Task: estimate the PET-MAD-S 1.6 (machine-learned potential) result for Ga$_{7}$P$_{6}$As (Cm, #8).
Answer: volume 21 A^3/atom

Task: estimate the r²SCAN+rVV10 result for GeSb2S4 (R-3m).
Answer: volume 23 A^3/atom

Q: What does DFT-PBE give for CaMgZnN$_{2}$ (P2/c, #13)?
A: The volume is 13 A^3/atom.

Q: What does DFT-r2SCAN give for ZrTi5 (P-6m2) (at 10 GPa)?
A: The volume is 17 A^3/atom.

Task: estimate the DFT-r2SCAN result for AlB2-type ThNi$_{2}$.
Answer: volume 18 A^3/atom
In experiments on it, the volume is 17.34 Å³/atom (diffraction).

Q: What does DFT-PBEsol give for Sn$_{2}$GeC$_{5}$ (P3m1, #156)?
A: The volume is 13 A^3/atom.

Q: What does DFT-r2SCAN give for TaNb$_{4}$N$_{5}$ (P-6m2, #187)?
A: The volume is 11 A^3/atom.

Task: estimate the DFT-r2SCAN result for TiBiAl$_{2}$O$_{6}$ (R32, #155).
Answer: volume 10 A^3/atom

Task: estimate the DFT-r2SCAN result for SnSiGe$_{2}$ (Cm, #8) (+1% biaxial strain in the (001) plane).
Answer: volume 25 A^3/atom

Task: estimate the DFT-PBEsol result for HfVCSi (R3m, #160).
Answer: volume 13 A^3/atom

Task: estimate the PBE+U result for PbCrGeO5 (C2/c).
Answer: volume 13 A^3/atom

Task: estimate the PET-OMat-S (machine-learned potential) result for In$_{3}$AlO$_{6}$ (R3, #146) (-0.8% biaxial strain in the (0001) plane).
Answer: volume 12 A^3/atom

Q: What does DFT-PBEsol give for MoNiSi (F-43m)?
A: The volume is 14 A^3/atom.

Task: estimate the DFT-PBE result for α-Sn (Fd-3m).
Answer: volume 37 A^3/atom
In experiments on Sn (Fd-3m), the volume is 34.19 Å³/atom (diffraction).

Q: What does MACE-MPA-0 (machine-learned potential) give for NbMoN$_{2}$ (P6$_{3}$/mmc, #194)?
A: The volume is 10 A^3/atom.

Task: estimate the PET-OMAD-S (machine-learned potential) result for NaLaHf$_{2}$O$_{6}$ (P4/mmm, #123) (at 12 GPa).
Answer: volume 13 A^3/atom

Q: What does DFT-PBE give for Ta2N2PCl (Pc)?
A: The volume is 15 A^3/atom.

Q: What does DFT-r2SCAN give for Na2FeO4 (Cmcm) (spins ferromagnetic)?
A: The volume is 13 A^3/atom.

Q: What does rigid-ion Morse (force field) give for Zr$_{3}$SiO$_{8}$ (R-3m, #166)?
A: The volume is 11 A^3/atom.

Q: What does DFT-PBEsol give for InBNSb (P3m1, #156)?
A: The volume is 17 A^3/atom.

Q: What does optB88-vdW give for matlockite-type BaFBr?
A: The volume is 26 A^3/atom.
In the lab, BaFBr (P4/nmm) shows a volume of 25.20 Å³/atom (diffraction).

Task: estimate the PET-MAD-S 1.6+D3(BJ) (machine-learned potential) result for LiAsBr$_{4}$ (R-3m, #166).
Answer: volume 24 A^3/atom

Task: estimate the DFT-PBEsol result for Ag$_{3}$Cu$_{3}$Sn$_{2}$ (Pm, #6) (+3% biaxial strain in the (001) plane).
Answer: volume 17 A^3/atom

Task: estimate the DFT-PBEsol result for In$_{3}$GaS$_{6}$ (R3, #146) (+1.5% biaxial strain in the (0001) plane).
Answer: volume 21 A^3/atom